{"compound": "cubic ScAgZnAl", "space_group": "F-43m, No. 216", "system": "(001)-plane biaxial strain: +3%, cell clamped out of plane", "method": "r2SCAN+rVV10", "computed band gap [eV]": 0.00}
{"compound": "Cu3PSe4", "space_group": "P-43m", "system": "+0.5% biaxial strain in the (001) plane", "method": "PBEsol", "computed band gap [eV]": 0.00, "experiment": "unstrained Cu3PSe4 (Pmn21): band gap = 1.4 eV (powder, 295 K, diffuse reflectance)"}
{"compound": "tetragonal LaB2C2", "space_group": "P4/mbm, No. 127", "method": "r2SCAN", "computed band gap [eV]": 0.00}
{"compound": "monoclinic Li2Zn2AsP", "space_group": "Cm, No. 8", "method": "DD-r2SCANH", "computed band gap [eV]": 1.83}
{"compound": "rhombohedral Zr3CN", "space_group": "R-3, No. 148", "method": "HISS", "computed band gap [eV]": 0.00}
{"compound": "orthorhombic Mn3B4", "space_group": "Immm, No. 71", "method": "r2SCAN", "computed band gap [eV]": 0.00, "experiment": "band gap = 0 eV (metallic, no gap)"}
{"compound": "Cs2SeI4", "space_group": "I4/mmm", "system": "+3% biaxial strain in the (001) plane, other dimensions held", "method": "DD-RSH-CAM", "computed band gap [eV]": 3.78}
{"compound": "monoclinic Mn6SSe2Te3", "space_group": "Pm, No. 6", "method": "PBEsol+DMFT", "remark": "not the ground state", "computed band gap [eV]": 2.15}
{"compound": "monoclinic Sr4GeSeI2", "space_group": "P2/m, No. 10", "method": "PBE0", "computed band gap [eV]": 1.32}
{"compound": "tetragonal AlB2P2As", "space_group": "I-4m2, No. 119", "system": "+2% (001) biaxial strain", "method": "HSE06", "computed band gap [eV]": 1.39}
{"compound": "monoclinic In4AsN2P", "space_group": "Cm, No. 8", "method": "N12", "computed band gap [eV]": 0.00}
{"compound": "rhombohedral InGa3AlSb5", "space_group": "R3m, No. 160", "method": "HSE06", "computed band gap [eV]": 0.44}